| Compound | Symmetry | Case | observed | Method | V/N [Å^3/atom] |
|---|---|---|---|---|---|
| Au1 Ga1 Hf1 | P$\bar{6}$m2, #187 | - | - | DFT (r2SCAN) | 18 |
| TaV | Cmmm | no spin | - | DFT (r2SCAN) | 16 |
| C1 Fe1 La2 | Immm, #71 | - | - | DFT (r2SCAN) | 26 |
| B3 O6 Sc1 | C2, #5 | - | - | DFT (r2SCAN) | 11 |
| C6 Se1 V8 | Immm, #71 | spin-restricted | - | DFT (r2SCAN) | 10 |
| Sn5 Ti1 U3 | P6$_{3}$/mcm, #193 | - | - | DFT (r2SCAN) | 25 |
| Ag7 Cu1 Nb4 O24 Ta4 | I4mm, #107 | - | - | hybrid DFT (HSE06) | 12 |
| Cu2 Sn1 Zr1 | P6$_{3}$/mmc, #194 | - | - | DFT (r2SCAN) | 17 |
| Cd1 Cs2 Pd2 | R$\bar{3}$m, #166 | - | - | r2SCAN+rVV10 | 41 |
| Ga1 Ni1 Y2 | P2$_{1}$/m, #11 | - | - | DFT (r2SCAN) | 22 |
| D024 ZrPd$_{3}$ | - | - | volume = 15.74 Å³/atom (diffraction) | DFT (r2SCAN) | 16 |
| double perovskite NaGdMgWO$_{6}$ | - | - | - | DFT (r2SCAN) | 12 |